First-principles data

According to G0W0+BSE, Mg3ZnO4 (Cmmm) (+2% biaxial strain in the (001) plane) has a refractive index at 589 nm including excitonic effects of 1.862. Measurements on unstrained ZnS (F-43m) find a refractive index of 2.37 (at 589 nm). At the HSE06+BSE level, zinc-blende ZnS (F-43m) (-2% uniaxial strain along [001]) shows a refractive index at 589 nm including excitonic effects of 2.646. According to G0W0+BSE, MgZn3Te4 (P-4m2) has a refractive index at 589 nm including excitonic effects of 2.984. According to HSE06+BSE, ordered Rb0.5K0.5Br (Fm-3m) (at the lattice parameters of RbKCl2) has a refractive index at 589 nm including excitonic effects of 1.915. According to G0W0+BSE, SbN9 (R-3) (at 4 GPa) has a refractive index at 589 nm including excitonic effects of 2.230. At the HSE06+BSE level, AlBN2 (R3m) (at 1.5 GPa) shows a refractive index at 589 nm including excitonic effects of 2.264. Experimentally, GaAl2N3 (alloy, P63mc) has a refractive index of 2.211 (film, along c, prism coupling at 632.8 nm). According to HSE06+BSE, GaAl2N3 (P6_3mc) (+1% (0001) biaxial strain) has a refractive index at 589 nm including excitonic effects of 2.279. According to HSE06+BSE, rubidium tantalate (Cmmm) has a refractive index at 589 nm including excitonic effects of 2.270.